First-principles data

r²SCAN+rVV10 gives a neutral vacancy on the Ga sublattice (V_Ga) in Ca2LaCu4Ga2 (space group C2/m, monoclinic) (pure-element reservoirs, 27-atom supercell) a ΔE_f of 2.4 eV.

hybrid DFT (HSE06) gives a CaLaNi4Ge2(11-20) slab (space group P-6m2, hexagonal) (slab thickness = 4.1 Å) a theoretical band gap of 0.0 eV.

r²SCAN+rVV10 predicts that MoSCl3 (space group P-1, triclinic) has a largest local spin magnetic moment μ_spin of 0.762 μ_B.

DFT (LDA) gives a Sc dopant on a Sb site (Sc_Sb) in permingeatite (Cu3SbSe4) (1 out of 4) a DOS near E_F (about ±0.4 eV) of 0.473 states/eV per atom.

DFT-PBEsol gives a S dopant on an As site (S_As) (site 4 of 7) in ordered InP0.125As0.875 (space group Cm, monoclinic) (1 out of 21) (remark: doubtful) a substitution energy of -0.3 eV.

DFT (r2SCAN) gives a neutral vacancy on the Hf sublattice (V_Hf) in HfPt7 (space group C2/m, monoclinic) (32-atom supercell) a DOS near E_F (about ±0.4 eV) of 0.865 states/eV per atom.

rev-vdW-DF2 predicts that a 2D sheet of GeI2 (space group P63mc, hexagonal) (number of layers: 2) has an electron band mass of 0.24 m0.

HSE12s gives the (010) surface of Li2O (space group Pnma) (6.2 Å film) a theoretical band gap of 3.9 eV. When bulk Li2O (Fm-3m) is measured, the band gap is 8.0 eV.